Computed values

r2SCAN+U gives Co2(AsO4)Cl (#141) a highest magnetic moment on any atom of 2.59 μ_B, a saturation magnetisation μ_0M_s of 0.00 T and an energy gain of the FM state over the most stable alternative spin configuration of -20 meV per magnetic atom. HSE06 predicts that thallium gold oxide (TlAuO) (#119) has a theoretical band gap Eg of 1.43 eV. r2SCAN predicts that silver ruthenium fluoride (AgRuF7) (#8) has a cell volume per atom of 18.5 Å^3/atom. Measurements on AgRuF7 (P21/c) find a volume of 14.41 Å³/atom (diffraction). r2SCAN gives TlAgW2O8 (P-1) a density of 8.56 g cm⁻³, a formation energy ΔEcp relative to the most competing phases of 20 meV/atom and an E_coh of 5.35 eV/atom. r2SCAN+rVV10 gives cesium indium bromide (CsIn4Br5) (#79) an E_f of -0.93 eV/atom. r2SCAN gives tungsten ruthenium boride (WRuB) (#63) (treated as non-magnetic) a cell volume per atom of 11.6 Å^3/atom. PBE predicts that cobalt manganese tungsten oxide (Co2Mn2W3O13) (#35) has an E_f of -1.66 eV/atom. RPBE gives ZnB2O4 (#82) (compare: mixture) a GGA-RPBE atomic volume of 8.77 Å^3/atom and a ΔEf (RPBE) of -1.944 eV/atom.